Calculated properties

According to DFT-PBEsol, cotunnite-type lead(II) bromide has a length of lattice vector a of 7.954 Å and a cell parameter along the c axis of 9.613 Å. Experiment gives it a = 8.059, b = 4.732, c = 9.54 Å (diffraction, on the paper's own axes).
At the HSE06+D3 level, alpha-strontium metasilicate shows a calculated smallest direct gap of 6.60 eV.
At the revPBE level, Mg2Si (space group Fm-3m) shows an ε(0) of 23.5. As measured, it has a static permittivity of 20 (300 K, quoted from Madelung's handbook).
According to B3LYP, hcp erbium metal has a cell volume per atom of 31.9 A^3/atom. In experiments on it, the volume is 30.64 Å³/atom (diffraction).
At the r²SCAN+D3 level, H4B2O4 (bis-boronic acid) (space group P21/c, monoclinic) shows a calculated smallest direct gap of 5.20 eV.
At the DFT (LDA) level, Gd5Si3 (space group P63/mcm) shows a cell volume per atom of 23.5 A^3/atom. Experiment gives it a volume of 25.19 Å³/atom (diffraction).
At the r²SCANh level, BaCoF4 (space group Cmc21, orthorhombic) shows a spin magnetic moment of Co of 2.61 Bohr magnetons. Experiment gives it an ordered moment of 3.4 μB (for Co, 4.7 K).
According to DFT-r2SCAN, SrSeO4 (space group P21/c) has a cell volume per atom of 14.6 A^3/atom. Experiment gives SrSeO4 (P21/c) a volume of 14.52 Å³/atom (diffraction).
At the evGW0 level, Bi2CdS4 (space group C2/m, monoclinic) (on the r2SCAN+rVV10 structure) shows a calculated electronic band gap of 2.08 eV.
At the r²SCAN0 level, rock-salt AgF (space group Fm-3m) shows a cell volume per atom of 14.9 A^3/atom. Experiment gives it a volume of 14.89 Å³/atom (diffraction).
At the B3LYP level, orthorhombic potassium cyanide (space group Pmmn, orthorhombic) shows a calculated electronic band gap of 7.38 eV.
According to BLYP, gamma-nickel(II) orthosilicate has a spin magnetic moment of Ni of 1.56 Bohr magnetons. When Ni2SiO4 (Pnma) is measured, the ordered moment is 2.03 μB (for Ni, 2 K, neutron powder diffraction).
At the r²SCAN0 level, PbAlO(BO3) (space group Pnma, orthorhombic) shows a calculated smallest direct gap of 5.19 eV.
According to revPBE+D3, HoAu3 (space group Pmmn, orthorhombic) has a cell volume per atom of 18.8 A^3/atom. Experiment gives it a volume of 19.13 Å³/atom (diffraction).
According to DFT-HSE06, Ca4GdO(BO3)3 (gadolinium calcium oxyborate) (space group Cm, monoclinic) (on the r2SCAN+D4 structure) (remark: on the structure from r²SCAN+D4, of the electrons alone, at long wavelengths) has an index of refraction (n) of 1.71 and a birefringence δ of 0.0359. When it is measured, the size of the birefringence is 0.033 (single crystal, at 1064 nm).
At the DFT-HSE06 level, demicheleite-(Br) (BiSBr) (space group Pnma) shows a cell volume per atom of 29.5 A^3/atom. Experimentally, it has a volume of 26.00 Å³/atom (diffraction).
According to r²SCAN+D3, Nb2SnC MAX phase (space group P63/mmc) has an E_form of -0.51 eV atom⁻¹.
According to vdW-DF2, NdB6 (neodymium hexaboride) (space group Pm-3m, cubic) has an E_form of -0.47 eV atom⁻¹. In the lab, it shows a formation enthalpy of -327 kJ/mol (at 298 K).
According to G0W0@r²SCAN, SrZrO3 (space group Pnma) (on the r2SCAN structure) has a calculated smallest direct gap of 5.93 eV.
According to PBE0, rock-salt potassium chloride (space group Fm-3m, cubic) has a zone-center transverse-optic mode frequency ω_TO of 131 cm^-1. Measurements on it find a zone-centre TO phonon of 142 cm⁻¹ (infrared reflectivity oscillator fit).
At the PBE+D3 level, wurtzite ZnO (space group P63mc) shows an aggregate shear modulus of 39.2 GPa, a tensile modulus (isotropic) of 107 GPa, an isotropic Poisson's ratio of 0.369, a C11 of 192 GPa, a C12 of 116 GPa and a C13 of 101 GPa. In the lab, it shows a shear modulus of 46 GPa (polycrystal, 298 K), a Young's modulus of 125 GPa (ceramic, approximate, extrapolated to zero porosity, ultrasonic velocity), a Poisson's ratio of 0.353 (wurtzite, Voigt average from measured single-crystal stiffnesses), a C11 of 209.7 GPa (single crystal, 300 K), a C12 of 117.7 GPa (wurtzite, 298 K) and a C13 of 104.6 GPa (single crystal).
According to HISS, c-Zr3N4 (space group I-43d) (on the r2SCAN structure) has a calculated electronic band gap of 2.06 eV. When it is measured, the band gap is 1.6 eV (cubic (c-Zr3N4)).
At the AM05 level, CsCl-type TiCo shows an aggregate shear modulus of 38.8 GPa, a tensile modulus (isotropic) of 109 GPa, an isotropic Poisson's ratio of 0.407, a C11 of 221 GPa, a C12 of 183 GPa and a C13 of 183 GPa. In experiments on TiCo (Pm-3m), the shear modulus is 54 GPa, the Young's modulus is 143 GPa, the C11 is 203 GPa (rectangular parallelepiped resonance) and the C12 is 129 GPa (rectangular parallelepiped resonance).
According to r²SCANh, LuAg2 (space group I4/mmm) has a length of lattice vector a of 3.627 Å and a cell parameter along the c axis of 9.160 Å. As measured, LuAg2 (I4/mmm) has a = 3.628, c = 9.113 Å (MoSi2 type).